Calculated properties

GGA-PBEsol predicts that orthorhombic CsH3Na2 [Immm] has a conduction-band effective mass of 0.50 m_e.
DFT-LDA predicts that a sheet of NbTe2 [P-6m2] (2 layers) has a calculated band-gap energy of 0.00 eV. Experiment gives bulk NbTe2 (C2/m) a band gap of 0 eV (a metal, no gap).
HSE gives chlorine replacing sulfur (site 1 of 3) in a sheet of AlInS3 (sublattice concentration 1/24) a calculated maximum gap around the Fermi energy of 2.868 eV and a calculated electronic gap between occupied and empty levels of 0.000 eV.
PET-MAD-S 1.6 (machine-learned potential) predicts that hexagonal CHf2Se [P6_3/mmc] has a mean atomic volume of 15.8 Å³ per atom.
optB88-vdW gives tantalum replacing hafnium in cubic CHfRu3 [Pm-3m] (sublattice concentration 1/8) a DOS within ~0.4 eV of EF of 0.339 states/eV per atom.
HSE predicts that a neutral vacant tantalum site in monoclinic O6Ta2V [C2/m] (36-atom host supercell) has a calculated maximum gap around the Fermi energy of 2.580 eV, a calculated electronic gap between occupied and empty levels of 2.580 eV, a net spin magnetic moment per cell of 7 Bohr magnetons and a largest on-site spin moment of 1.602 Bohr magnetons.
BEEF-vdW gives orthorhombic Mg2PdPt3Zr2 [Imm2] a DOS within ~0.4 eV of EF of 0.584 states/eV per atom and an enthalpy of mixing ΔH_mix from the P63/mmc end members MgZrPd2 and MgZrPt2 of -9.648 meV per atom.
rVV10 predicts that a nanosheet of monoclinic Br6ReTl2 [C2/m] (number of layers: 2) (remark: not the ground state) has a calculated band-gap energy of 0.69 eV.
HSE predicts that Cs2I3Br [Cm] has a calculated band-gap energy of 2.83 eV.
GGA-PBEsol gives a neutral C interstitial in Ca2Pd3AuSi4 [P-4m2] (30-atom cell) a DOS within ~0.4 eV of EF of 0.418 states/eV per atom.
r2SCAN+rVV10 gives the (100) surface plane of tetragonal Al5Co2Ta [I4/mmm] (7.8 Å thick film) a surface formation energy of 2.56 J/m^2.
HSE predicts that tetragonal KNa2RbSe2 [P4mm] has a mean atomic volume of 30.2 Å³ per atom.
GGA-PBEsol gives trigonal La3STe2 [P-3m1] (remark: without LO-TO splitting) a highest Γ-point phonon frequency of 255 cm-1.
GGA-PBEsol gives layered perovskite distrontium ruthenate [I4/mmm] a mean atomic volume of 13.3 Å³ per atom. As measured, it has a volume of 13.56 Å³/atom (diffraction).
GGA-PBEsol predicts that a neutral vacant gallium site in tetragonal AgAl5Ga [P4/mmm] (28-atom host supercell) has a DOS within ~0.4 eV of EF of 0.437 states/eV per atom.
HSE gives niobium replacing tantalum in tetragonal Cu2Pt9Ta [P4/mmm] (sublattice concentration 1/4) a DOS within ~0.4 eV of EF of 0.643 states/eV per atom.
rVV10 gives triclinic NiPtSe4 [P1] a DOS within ~0.4 eV of EF of 0.437 states/eV per atom.
r²SCAN gives rhombohedral Hf4InTe8 [R-3m] a DOS within ~0.4 eV of EF of 0.331 states/eV per atom.
rev-vdW-DF2 predicts that TiTaPtS6 [P1] (remark: doubtful: it relaxed to a cell whose proportions differ from the given one's by over 8%) has a mean atomic volume of 19.3 Å³ per atom.
r²SCAN gives gold replacing aluminum in full-Heusler AlCo2Fe (sublattice concentration 1/8) a DOS within ~0.4 eV of EF of 0.347 states/eV per atom, a spin polarization near EF of -6.94 %, a net spin magnetic moment per cell of 43.95 Bohr magnetons and a largest on-site spin moment of 2.974 Bohr magnetons.
HSE gives indium replacing palladium (13-fold site) in tetragonal Pd2ZnZr3 [P4mm] (sublattice concentration 1/8) a DOS within ~0.4 eV of EF of 0.521 states/eV per atom.
HISS predicts that the (010) surface plane of monoclinic Br2TaTe2 [C2/m] (12.5 Å thick film) has a DOS within ~0.2 eV of EF of 0.257 states/eV per atom.
r2SCAN+D4 gives tetragonal Ba4Ca5 [I4/mmm] a DOS within ~0.4 eV of EF of 1.445 states/eV per atom.
HISS predicts that the (11-20) surface of SrZnOTe [P63mc] (6.2 Å film) has a calculated band-gap energy of 3.57 eV.
HSEsol gives cubic Fe4LaO12Sr3 [Im-3m] a largest on-site spin moment of 3.743 Bohr magnetons.
GGA-PBEsol gives silver replacing scandium in trigonal Sc2C (discandium carbide) [P-3m1] (5.56% Ag substitution) a DOS within ~0.4 eV of EF of 0.737 states/eV per atom.
r²SCAN predicts that a neutral vacant tellurium site (next to 1 Hf and 2 Nb) in a sheet of Hf2NbTe6 (27-atom host supercell, chemical potentials taken from the elemental phases) has a formation energy E_f of 1.80 eV.
GGA-PBEsol gives the (101) surface plane of tetragonal AuFe2Zr3 [P4/mmm] (8.9 Å thick film) a workfunction of 3.90 eV.
r2SCAN+SOC predicts that the (001) surface plane of tetragonal Ag3Te2 [P-42_1m] (5.1 Å thick film) has a DOS within ~0.2 eV of EF of 0.943 states/eV per atom.
PBEsol+DMFT gives CoNi7 [P-6m2] a long-time d-shell moment in the paramagnet (maximum over sites) of 1.264 Bohr magnetons and a largest unscreened (instantaneous) d-shell local moment of 1.753 Bohr magnetons.
r²SCAN predicts that Sb substituting for S in CuBSSe [Cc] (1 in 10) has a net spin magnetic moment per cell of 1 Bohr magnetons and a largest on-site spin moment of 0.122 Bohr magnetons.
r²SCAN predicts that monoclinic Al2SSeTe [Cc] has a mean bond length at the S site for 3-fold coordination of 2.305 Å and a mean bond length at the Te site for 3-fold coordination of 2.658 Å.